Computed values

When purple plague (AuAl2) (ε_[110] = -1%, uniaxial) is calculated with DFT-r2SCAN, the cell volume per atom is 18.0 Å3/atom. When unstrained AuAl2 (Fm-3m) is measured, the volume is 18.00 Å³/atom (diffraction).
When trigonal Ga5AlN3As3 in P3m1, no. 156 is calculated with PET-OMAD-S (machine-learned potential), the bulk modulus K is 97 GPa.
We ran BEEF-vdW on Ta4Ag in I4/m and found that its D(E) averaged from about 0.2 eV below to about 0.2 eV above EF is 0.837 states/eV per atom.
We ran optB88-vdW on monoclinic La4SbP2S in P2/m, no. 10 (remark: doubtful: it includes the strain energy of another functional's geometry) and found that its formation energy is -1.76 eV per atom.
When trigonal VPtSe2Te2 in P-3m1, no. 164 is calculated with PBEsol+SOC, the net magnetization is 0.21 Bohr magnetons per atom.
When orthorhombic TiNi4Zn2Ge in Immm, no. 71 is calculated with DFT-HSE06 (remark: doubtful: it includes the strain energy of another functional's geometry), the formation energy is -0.33 eV per atom.
When CdHg4S3Te2 in Imm2 is calculated with DFT-PBEsol (remark: without LO-TO splitting), the highest Γ-point phonon frequency is 245 1/cm.
We ran DFT-HSE06 on Mn3WO6 in R-3 (-1% uniaxial strain along [11-20]) (remark: not the ground state) and found that its computed VBM–CBM gap is 2.38 eV.
When tetragonal FePd6Sb in P4/mmm, no. 123 is calculated with PET-OMat-S (machine-learned potential), the bulk modulus K is 149 GPa.
When CoNiIn12 in I4/mmm is calculated with MGGAC, the D(E) averaged from about 0.4 eV below to about 0.4 eV above EF is 0.530 states/eV per atom.
We ran TM on orthorhombic NiMnSb2O8 in Cmmm, no. 65 and found that its net magnetization is 0.42 Bohr magnetons per atom.
We ran DFT (LDA) on orthorhombic CaIrIn2 in Cmcm, no. 63 and found that its D(E) averaged from about 0.2 eV below to about 0.2 eV above EF is 0.474 states/eV per atom.
We ran DFT-r2SCAN on orthorhombic Sr2Cu3O5 in Immm, no. 71 (shear strain of +0.75% between the [010] and [001] directions) and found that its average nearest-neighbor distance ⟨dNN⟩ is 2.077 Å, its shortest bond length from O to its first coordination sphere is 1.921 Å and its longest O bond length in the first coordination shell is 2.134 Å.
When LuBiC3N6 in R3 (+2% biaxial strain in the (0001) plane) is calculated with DFT-PBEsol, the computed smallest direct gap is 2.788 eV.
We ran MACE-MPA-0 (machine-learned potential) on tetragonal Au6GeSO8 in I4_1/amd, no. 141 and found that its cell volume per atom is 14.5 Å3/atom.
We ran DFT-HSE06 on tetragonal Al4Co5 in I4/mmm, no. 139 and found that its formation energy is -0.44 eV per atom.